DFT results

Crystal, Space group, System, Theory, Remark, Result, observed
In2BP3, I-4m2, -, DFT-r2SCAN, doubtful: it includes the strain energy of another functional's geometry, E_f -0.04 eV/atom, -
PbCs₂Cl₆, "P3̄m1, #164", -, DFT-r2SCAN, -, softest optical mode frequency at q = 0 (negative if unstable) 42.73 cm^-1, -
InCaGe, "C2/m, #12", -, DFT-PBEsol, -, bulk elastic modulus 49 GPa, -
LaGeN2F, Cmcm, "-2.4% uniaxial strain along [100], other dimensions held", DD-RSH-CAM, -, calculated energy band gap 3.35 eV, -
Ga₂Ni₂YMg, "P3̄m1, #164", -, PET-OMat-S (machine-learned potential), -, elastic constant C44 36.59 GPa; polycrystalline Poisson's ratio ν (Hill average) 0.312; polycrystalline longitudinal elastic wave velocity vl 4.850 km s⁻¹; aggregate shear-wave velocity VS 2.534 km s⁻¹; Debye temperature ΘD from the average sound velocity 329.3 K, -
Bi₃O₄I, "P4/mmm, #123", -, DFT-PBEsol, -, elastic constant C33 73.77 GPa; elastic constant C44 27.28 GPa; polycrystalline Poisson's ratio ν (Hill average) 0.273; polycrystalline longitudinal elastic wave velocity vl 3.564 km s⁻¹; aggregate shear-wave velocity VS 1.991 km s⁻¹; Debye temperature ΘD from the average sound velocity 248.2 K, -
MoW₂Nb₃, "P2/m, #10", -, N12, -, electronic density of states near the Fermi level (within about 0.2 eV) 0.642 states/eV per atom, -
ordered Ta₀.₂₅Nb₀.₇₅Ga, "Cm, #8", -, r2SCAN+SOC, -, E_f -0.38 eV/atom, -
NbO, "Pm3̄m, #221", under uniaxial strain of -0.5% in the [111] direction, DFT-HSE06, -, "electronic density of states near the Fermi level (within about 0.2 eV) 0.233 states/eV per atom; strain-induced change in total energy 0.359 meV/atom; σ (uniaxial, tension positive) -1.808 GPa", -
VCdMgO₄, "Cm, #8", -, revPBE0, -, net spin moment 0.14 μ_B/atom, -
In₂Cu₂Sb, "P3̄m1, #164", -, r2SCAN+rVV10, -, cell volume per atom 20.4 A^3/atom, -
cubic double perovskite NbAlSr₂O₆, -, under uniaxial strain of +1.6% in the [110] direction, DFT-PBEsol, without LO-TO splitting, highest phonon wavenumber at q = 0 (without LO–TO splitting) 830 cm^-1, -
SnAlKO₄, "I4̄, #82", -, SOGGA11, -, cell volume per atom 19.8 A^3/atom, -
WYN₃, "R3c, #161", under uniaxial strain of -1% in the [112̄0] direction, DD-PBE0+SOC, -, calculated energy band gap 1.94 eV, -
zinc-blende Si₀.₅Ge₀.₅, "F4̄3m, #216", under biaxial strain of -1.2% in the (110) plane, PET-MAD-S 1.6 (machine-learned potential), without LO-TO splitting, highest phonon wavenumber at q = 0 (without LO–TO splitting) 423 cm^-1, "Si0.5Ge0.5 (diamond-type random alloy, Fd-3m): highest zone-centre phonon = 490 cm⁻¹ (film, 300 K, Raman scattering)"
NiK₂Sr₂O₂S₂, "I4/mmm, #139", keeping the Sr₂K₂NiO₂Se₂ lattice, DFT-r2SCAN, -, net spin moment 0.22 μ_B/atom, -
InCoSc₂, "P4/mmm, #123", under biaxial strain of -1.5% in the (100) plane, r2SCAN+SOC, -, electronic density of states near the Fermi level (within about 0.2 eV) 0.421 states/eV per atom; maximum spin magnetic moment on a single atom 1.537 μB; maximum absolute site-resolved orbital moment m_orb 0.046 μB, -
Au₃CaB, "P4mm, #99", -, AM05, -, E_f -0.31 eV/atom, -
Al₃Pd₂Sr, "P6/mmm, #191", -, SevenNet-l3i5 (machine-learned potential), -, softest optical mode frequency at q = 0 (negative if unstable) 80.73 cm^-1, -
CuCo₃Ta₂, "R3̄m, #166", -, optB86b-vdW, -, calculated energy band gap 0.00 eV, -
Al₇Pt, "Fm3̄m, #225", -, DFT (LDA), doubtful, electronic density of states near the Fermi level (within about 0.2 eV) 0.418 states/eV per atom, -
Ag2Cu, P4/nmm, -, DFT-HSE06, -, softest optical mode frequency at q = 0 (negative if unstable) 60.33 cm^-1, -
Rh₂BaP₂, "I4/mmm, #139", -, TM, -, cell volume per atom 19.3 A^3/atom, -
ZnV₄C₂Sb, "P6̄m2, #187", -, r2SCAN+SOC, -, E_f -0.36 eV/atom, -